According to r²SCAN, B2 Co1 V1 (Amm2) (NSP calculation) has a mean atomic volume of 8.4 Å³/atom.
According to r²SCAN+rVV10, Rb1 S2 Tl1 (I4/mcm) has a ΔE_f of -0.80 eV per atom.
At the r²SCAN level, Ca1 K3 Mg1 O6 Sb1 (C2) shows a mean atomic volume of 14.1 Å³/atom.
According to r²SCAN, C1 O2 Se2 Y4 (R-3m) has a mean atomic volume of 18.6 Å³/atom.
According to GGA-PBE, C1 Cr6 N1 Sb2 (Fm-3m) has a mean atomic volume of 12.5 Å³/atom.
At the r²SCAN level, Al1 Cu1 Te4 Zn2 (I-4) shows a mean atomic volume of 28.0 Å³/atom.
According to r²SCAN+U, Föppl-structure Li2O2 has a calculated E_gap of 2.83 eV. Measurements on it find an optical gap of 3.0 eV (powder, 295 K, UV/Vis diffuse reflectance).
At the r²SCAN+rVV10 level, H2 Mg1 O4 Si1 (P21/c) shows a mass density of 3.50 g/cm³, a decomposition energy ΔE_d (compound minus competing phases) of 126 meV atom⁻¹ and a cohesive energy of 5.08 eV per atom. Measurements on H2 Mg1 O4 Si1 (phase H, Pnnm) find a density of 3.47 g/cm³.
According to HSE06, Mn1 O3 Tc1 (R3c) has a mean atomic volume of 10.9 Å³/atom.
According to r²SCAN, Cu1 Na1 Te2 Zn1 (P3m1) has a mass density of 5.24 g/cm³ and a cohesive energy of 2.75 eV per atom.
According to GGA-PBE, Fe2SiS4 (Fd-3m) has a mean atomic volume of 15.4 Å³/atom. When Fe2SiS4 (Pnma) is measured, the volume is 18.54 Å³/atom (diffraction).
According to r²SCAN, La1 Nb3 O6 (Cm) has a decomposition energy ΔE_d (compound minus competing phases) of 19 meV atom⁻¹.
At the r²SCAN level, Cu1 Fe2 Na1 O4 (C2) shows a ΔE_f of -1.46 eV per atom.
At the r²SCAN+rVV10 level, K2 O7 Sr1 Ta2 (I4/mmm) shows a mean atomic volume of 14.2 Å³/atom. In the lab, it shows a volume of 14.42 Å³/atom (diffraction).
At the HSE06 level, PtTiF6 (R-3) shows a calculated E_gap of 3.35 eV.
At the r²SCAN level, Mn3 Rb2 Se4 (C222) shows a ΔE_f of -1.20 eV per atom.